Simulation summary

hexagonal MnBe<sub>2</sub> in No. 194 | GGA-PBEsol | average volume per atom: 8.2 Å3/atom
trigonal AlGa<sub>2</sub>N<sub>3</sub> in No. 156, (0001) in-plane biaxial strain of +1.5% | HSE06@PBE | theoretical energy band gap: 3.48 eV [lab value: AlGa2N3 (alloy, P63mc): band gap = 4.09 eV (film, photoluminescence peak)]
rhombohedral ordered Ge<sub>0.9</sub>Si<sub>0.1</sub> in No. 160, (0001) in-plane biaxial strain of +2.4% | Tersoff (force field) | strain energy: 14.34 meV per atom | average in-plane stress (σ<sub>xx</sub> + σ<sub>yy</sub>)/2 (tensile > 0): 4.112 GPa
tetragonal BTO in No. 99, +2% biaxial strain parallel to (110), zero out-of-plane strain | GGA-PBEsol | theoretical minimum vertical band gap: 2.167 eV [lab value: unstrained BaTiO3 (tetragonal, P4mm): smallest direct gap = 3.13 eV (single crystal, 298 K, from k^2 extrapolation, optical absorption edge)]
ordered Sn<sub>0.5</sub>Ge<sub>0.5</sub>S<sub>0.5</sub>Se<sub>0.5</sub>, 2D sheet, uniaxially strained by +1% along a shortest lattice vector | WC (remark: doubtful: the k-points may have missed a band edge, or a crossing of bands) | E<sub>vac</sub> − E<sub>CBM</sub>: 3.74 eV
rhombohedral PbSrF<sub>4</sub> in No. 166, (0001) in-plane biaxial strain of +1% | HSE06@PBE | theoretical minimum vertical band gap: 6.335 eV
tetragonal Mn<sub>2</sub>SrSi<sub>2</sub> in No. 99 | PET-OMat-S (machine-learned potential) | lowest zone-center optical phonon frequency (negative if imaginary): 86.19 cm^-1
cubic Cu<sub>3</sub>Pt in No. 221 | GGA-PBE | density of electronic states g(E) within roughly 0.2 eV on either side of the Fermi level: 0.435 states/eV per atom